First-principles data

## vacancy-ordered double perovskite rubidium hexabromotellurate, on the r2SCAN+rVV10 structure
G0W0 and the Bethe-Salpeter equation, for the lowest exciton, which may be dark or indirect results
remark: estimated for the indirect exciton, with the direct one at 3.27 eV
calculated optical gap E_opt: 2.91 eV
expt.: optical gap 2.07 eV (powder, UV-visible absorption edge)

## tetragonal strontium copper oxychloride [I4/mmm, tetragonal], on the r2SCAN structure
r²SCAN with independent particles and G0W0's gap, where absorption reaches 1 per μm results
remark: by direct transitions alone, 0.52 eV above the indirect gap
calculated optical gap E_opt: 2.23 eV
expt.: optical gap 2.0 eV (roughly, at the peak of the charge-transfer exciton, at an unstated temperature, from the optical absorption spectrum)

## tetragonal Tl2TeBr6 [P4/mnc, tetragonal], on the r2SCAN+rVV10 structure
G0W0 and the Bethe-Salpeter equation, for the lowest exciton, which may be dark or indirect results
remark: estimated for the indirect exciton, with the direct one at 3.05 eV
calculated optical gap E_opt: 2.83 eV
expt.: optical gap 2.06 eV (optical)

## rock-salt strontium oxide, on the r2SCAN structure
r²SCAN with independent particles and HSE06's gap, where absorption reaches 1 per μm results
remark: by direct transitions alone, 0.10 eV above the indirect gap
calculated optical gap E_opt: 4.89 eV
expt.: band gap 5.8 eV

## corundum (aluminum oxide), on the r2SCAN structure
G0W0 and the Bethe-Salpeter equation, for the lowest exciton, which may be dark or indirect results
calculated optical gap E_opt: 9.16 eV
expt.: band gap 8.8 eV

## tetragonal lanthanum oxychloride [P4/nmm, tetragonal], on the r2SCAN structure
r²SCAN with independent particles and HSE06's gap, where absorption reaches 1 per μm results
calculated optical gap E_opt: 6.46 eV

## scheelite-type strontium molybdate, on the r2SCAN structure
r²SCAN with independent particles and HSE06's gap, where absorption reaches 1 per μm results
calculated optical gap E_opt: 5.49 eV

## NaCl-type strontium sulfide, on the r2SCAN+rVV10 structure
r²SCAN+rVV10 with independent particles and r²SCAN+rVV10's gap, where absorption reaches 1 per μm results
remark: by direct transitions alone, 0.48 eV above the indirect gap
calculated optical gap E_opt: 3.33 eV
expt.: band gap 4.3 eV (rock salt, indirect)

## Cd4As2I3 [Pa-3], on the r2SCAN+rVV10 structure
r²SCAN+rVV10 with independent particles and HSE06's gap, where absorption reaches 1 per μm results
calculated optical gap E_opt: 2.35 eV

## tetragonal tellurium tetraiodide [I4_1/amd, tetragonal], on the r2SCAN+rVV10 structure
G0W0 and the Bethe-Salpeter equation, for the lowest exciton, which may be dark or indirect results
calculated optical gap E_opt: 2.37 eV

## orthorhombic Cs2CdGe3S8 [P2_12_12_1, orthorhombic], on the r2SCAN+rVV10 structure
G0W0 and the Bethe-Salpeter equation, for the lowest exciton, which may be dark or indirect results
calculated optical gap E_opt: 3.57 eV
expt.: band gap 3.38 eV (orthorhombic)

## defect chalcopyrite mercury gallium selenide [I-4, tetragonal], on the r2SCAN+rVV10 structure
G0W0 and the Wannier-Mott model, for the lowest exciton, which may be dark or indirect results
remark: with the binding by the Wannier–Mott model
calculated optical gap E_opt: 2.11 eV
expt.: band gap 1.95 eV (single crystal, photoelectric measurements)

## IrS2 [Pnma], on the r2SCAN structure
G0W0 and the Wannier-Mott model, for the lowest exciton, which may be dark or indirect results
remark: estimated for the indirect exciton, with the direct one at 1.06 eV, and with the binding by the Wannier–Mott model
calculated optical gap E_opt: 0.96 eV
expt.: optical gap 0.9 eV (298 K)

## monoclinic AuTeI [P2_1/c, monoclinic], on the r2SCAN+rVV10 structure
G0W0 and the Wannier-Mott model, for the lowest exciton, which may be dark or indirect results
remark: with the binding by the Wannier–Mott model
calculated optical gap E_opt: 1.48 eV
expt.: optical gap 0.9 eV (approximate value, spectral reflectance)

## orthorhombic tetraindium tritelluride [Pnnm, orthorhombic], on the r2SCAN+rVV10 structure
G0W0 and the Wannier-Mott model, for the lowest exciton, which may be dark or indirect results
remark: with the binding by the Wannier–Mott model
calculated optical gap E_opt: 0.56 eV
expt.: band gap 0.48 eV (In4Se3 type, orthorhombic, direct)

## orthorhombic rubidium copper vanadium sulfide RbCu2VS4 [Ama2, orthorhombic], on the r2SCAN structure
r²SCAN with independent particles and HSE06's gap, where absorption reaches 1 per μm results
remark: by direct transitions alone, 0.12 eV above the indirect gap
calculated optical gap E_opt: 2.27 eV
expt.: band gap 1.45 eV (optical measurement)

## rhombohedral CsYTe3O8 [R-3, rhombohedral], on the r2SCAN structure
r²SCAN with independent particles and HSE06's gap, where absorption reaches 1 per μm results
remark: by direct transitions alone, 0.06 eV above the indirect gap
calculated optical gap E_opt: 4.73 eV

## orthorhombic strontium tin selenide Sr2SnSe5 [P2_12_12, orthorhombic], on the r2SCAN+rVV10 structure
G0W0 and the Wannier-Mott model, for the lowest exciton, which may be dark or indirect results
remark: with the binding by the Wannier–Mott model
calculated optical gap E_opt: 1.95 eV

## α-germanium monosulfide, on the r2SCAN+rVV10 structure
r²SCAN+rVV10 with independent particles and G0W0's gap, where absorption reaches 1 per μm results
calculated optical gap E_opt: 2.50 eV
expt.: band gap 1.8 eV (orthorhombic)

## orthorhombic cesium copper niobium selenide Cs2CuNbSe4 [Fddd, orthorhombic], on the r2SCAN+rVV10 structure
r²SCAN+rVV10 with independent particles and HSE06's gap, where absorption reaches 1 per μm results
remark: by direct transitions alone, 0.37 eV above the indirect gap
calculated optical gap E_opt: 2.91 eV

## orthorhombic barium orthosilicate, on the r2SCAN structure
G0W0 and the Bethe-Salpeter equation, for the lowest exciton, which may be dark or indirect results
calculated optical gap E_opt: 6.86 eV

## orthorhombic rubidium copper vanadium sulfide Rb2CuVS4 [Fddd, orthorhombic], on the r2SCAN+rVV10 structure
G0W0 and the Bethe-Salpeter equation, for the lowest exciton, which may be dark or indirect results
remark: estimated for the indirect exciton, with the direct one at 1.58 eV
calculated optical gap E_opt: 1.32 eV

## Be3Al2Si6O18 beryl, on the r2SCAN structure
r²SCAN with independent particles and HSE06's gap, where absorption reaches 1 per μm results
remark: by direct transitions alone, 0.92 eV above the indirect gap
calculated optical gap E_opt: 8.15 eV
expt.: band gap 8.9 eV (single crystal, 300 K, estimate from VUV reflection and luminescence excitation spectra)

## bytízite (Cu3SbSe3), on the r2SCAN structure
r²SCAN with independent particles and HSE06's gap, where absorption reaches 1 per μm results
remark: by direct transitions alone, 0.47 eV above the indirect gap
calculated optical gap E_opt: 1.79 eV
expt.: optical gap 0.95 eV (roughly, from a Tauc plot for an indirect gap, at room temperature, by optical absorption, on a powder)

## hexagonal yttrium orthoaluminate [P6_3/mmc, hexagonal], on the r2SCAN structure
G0W0 and the Bethe-Salpeter equation, for the lowest exciton, which may be dark or indirect results
remark: estimated for the indirect exciton, with the direct one at 6.13 eV
calculated optical gap E_opt: 5.74 eV

## ilmenite (iron(II) titanate), on the r2SCAN+U structure
r²SCAN+U with independent particles and HSE06's gap, where absorption reaches 1 per μm results
remark: by direct transitions alone, 0.07 eV above the indirect gap
calculated optical gap E_opt: 2.57 eV

## monoclinic thallium tin sulfide Tl2SnS3 [C2/m, monoclinic], on the r2SCAN+rVV10 structure
r²SCAN+rVV10 with independent particles and HSE06's gap, where absorption reaches 1 per μm results
remark: by direct transitions alone, 0.27 eV above the indirect gap
calculated optical gap E_opt: 1.67 eV
expt.: band gap 1.44 eV (indirect)

## orthorhombic Pb3(B3O7)(NO3) [Pnma, orthorhombic], on the r2SCAN structure
r²SCAN with independent particles and HSE06's gap, where absorption reaches 1 per μm results
calculated optical gap E_opt: 4.64 eV

## orthorhombic silver(I) tungstate [Pnn2, orthorhombic], on the r2SCAN structure
r²SCAN with independent particles and HSE06's gap, where absorption reaches 1 per μm results
calculated optical gap E_opt: 3.44 eV
expt.: optical gap 3.22 eV (at an unstated temperature, on a commercial sample)

## Na2Ta4O11 [R-3c], on the r2SCAN structure
G0W0 and the Bethe-Salpeter equation, for the lowest exciton, which may be dark or indirect results
remark: estimated for the indirect exciton, with the direct one at 4.81 eV
calculated optical gap E_opt: 4.71 eV
expt.: band gap 4.3 eV (powder)

## spinel cadmium indium sulfide, on the r2SCAN structure
G0W0 and the Wannier-Mott model, for the lowest exciton, which may be dark or indirect results
remark: estimated for the indirect exciton, with the direct one at 2.45 eV, and with the binding by the Wannier–Mott model
calculated optical gap E_opt: 2.30 eV
expt.: band gap 2.3 eV (spinel)

## CdCl2-type ferrous chloride, on the r2SCAN+U+rVV10 structure
r²SCAN+U+rVV10 with independent particles and G0W0's gap, where absorption reaches 1 per μm results
calculated optical gap E_opt: 2.69 eV